r2SCAN+rVV10 predicts that RaAsS3 (space group P21/c) has a cell volume per atom of 28 A^3/atom.
DFT (r2SCAN) gives La3MgSb2 (space group P-4m2) a maximum magnetic moment on an individual atom of 0.28 μB, a J_s of 0.10 T and a magnitude of the spin polarisation of the Fermi-level density of states of 23 %.
Measurements on CoTe2 (marcasite, Pnnm) find a density of 8 g/cm³ (from X-ray cell) and a cohesive energy of 3.1 eV per atom (atomization enthalpy at 298 K, emf cell). r2SCAN+rVV10 gives 1T-cobalt ditelluride (spin polarisation off) a density of 7.74 g/cc, an E_coh of 3.50 eV per atom and a density of states at the Fermi energy of 0.445 per eV per atom.
DFT (r2SCAN) predicts that YNbN2 (space group P6_3/mmc, No. 194) has a density of 7.16 g/cc and an E_coh of 6.68 eV per atom.
Experiment gives SnS2 (P-3m1) a size of the birefringence of 0.69 (CdI2 type, single crystal, at 690 nm) and a refractive index of 2.16 (along c). an independent-particle absorption spectrum (r2SCAN+rVV10, shifted to HSE06's gap) gives 2H-tin disulfide (space group P-3m1, No. 164) a refractive-index anisotropy at 589 nm of 0.105, an index of refraction at 589 nm of 2.84 and a calculated optical absorption edge minus bandgap of 0.45 eV.
DFT (PBEsol) predicts that Zr2NH2 (space group P-3m1) has an electrical resistivity of a square nanowire 8 nm wide at 300 K of 24.5 micro-ohm cm.
r2SCAN+rVV10 gives RaGe2Br6 (space group Cmmm, No. 65) a density of 4.44 g/cc, an energy above the convex hull of competing phases of 85 meV per atom and an E_coh of 3.20 eV per atom.
optB86b-vdW gives LiSnI3 (space group R-3, No. 148) a cell volume per atom of 36 A^3/atom.
r2SCAN+rVV10 gives ZrICl (space group C2/m, No. 12) a valence-band DOS effective mass of 1.79 m_e, an energy separation to the next band at the valence band maximum of 0.47 eV, a closest approach in energy of the top valence band to the next lower band around the VBM of 0.23 eV, an electron–hole directional contrast of 22.4 and an average effective mass of the heavier carrier of 1.19 m_e.
r2SCAN+rVV10 predicts that Rb2Te2 (space group P-62m, No. 189) has a lowest optical phonon frequency ω_opt(Γ) of 27 cm^-1 and a highest phonon frequency at Γ with the non-analytical term correction of 176 cm^-1.
r2SCAN+rVV10 predicts that InZrS3Cl (space group P2_1/m, No. 11) has an energy separation to the next band at the valence band maximum of 0.11 eV, a smallest splitting between the lowest and next conduction bands near the conduction band minimum of 0.34 eV, a closest approach in energy of the top valence band to the next lower band around the VBM of 0.02 eV and a hole effective mass averaged in the layer plane of 0.52 m_e.
DFT (r2SCAN) predicts that ThFe2SiC (space group Cmcm, No. 63) has a magnetic moment per atom of 0.0 μB per atom.
r2SCAN+rVV10 gives TlCoTe2 (space group P-3m1, No. 164) a formation energy from the elements of -0.2 eV per atom.
hybrid DFT (HSE06) predicts that Na3(N3)2F (space group Immm, No. 71) has a clamped-ion dielectric permittivity ε(∞) of 2.20, a lowest optical phonon frequency ω_opt(Γ) of -63 cm^-1 and a highest phonon frequency at Γ with the non-analytical term correction of 2332 cm^-1.
DFT (r2SCAN) predicts that KLi2SbS4 (space group I-42m, No. 121) has an effective mass of electrons of 0.80 m_e.
DFT (r2SCAN) predicts that LiHfF5 (space group C2/c) has a calculated minimum direct band gap of 7.74 eV.
perturbation theory (r2SCAN) gives bulk Janus 2H-molybdenum sulfide selenide (temperature: 300, bands: hse06, carriers: holes, doping: 19) an optical dielectric constant (AMSET input) of 12.4.
DFT (PBEsol) gives Rh2IrPt4Cu2 (space group Immm) a formation energy from the elements of 0.0 eV per atom.
rev-vdW-DF2 gives Pb2HgO2F2 (space group C2/m, No. 12) a cell volume per atom of 20 A^3/atom.
DFT (r2SCAN) predicts that PbLaO2Cl (space group I4mm, No. 107) has a cell volume per atom of 21 A^3/atom.
DFT (r2SCAN) gives ZnGa2SiP4 (space group I-42m, No. 121) a clamped-ion dielectric permittivity ε(∞) of 9.42.
DFT (r2SCAN) gives RbMgSF (space group P3m1, No. 156) a magnetic moment per atom of 0.0 μB per atom.
DFT (r2SCAN) predicts that Cs2LaYS4 (space group R-3m) has a static ε_r of 12.
DFT (r2SCAN) predicts that NaCa4(BO3)3 (space group P1) has a static ε_r of 10.
r2SCAN+rVV10 predicts that Ga2Al2SbAs3 (space group Fmm2) has an effective mass of electrons of 0.15 m_e.
hybrid DFT (HSE06) predicts that Li8GeO6 (space group Cm, No. 8) has a magnetic moment per atom of 0.0 μB per atom.
r2SCAN+rVV10 predicts that BaPbF6 (space group Cmme) has a density of 6.34 g/cc, an energy above the convex hull of competing phases of 21 meV per atom and an E_coh of 4.32 eV per atom.
DFT (PBEsol) gives Ba2ZnAlGe2 (space group P3m1, No. 156) a magnetic moment per atom of 0.0 μB per atom.
DFT (r2SCAN) gives ScFeGa5 (space group P4/mmm) an rms Fermi velocity of 4.95 10⁵ m/s.
When K2Ag2SnSe4 (P2/c) is measured, the volume is 27.74 Å³/atom (diffraction). r2SCAN+rVV10 gives K2Ag2SnSe4 (space group C222) a cell volume per atom of 27 A^3/atom.
DFT (r2SCAN) gives Ac2PI (space group R-3m) a magnetic moment per atom of 0.0 μB per atom.
r2SCAN, with a core hole gives BaAu4 (space group I4/mmm) (element: Au) a site-averaged gold 4f7/2 XPS binding energy calculated with a core hole of 83.98 eV and a ΔE_B of Au 4f7/2 (max − min over sites) of 0.23 eV.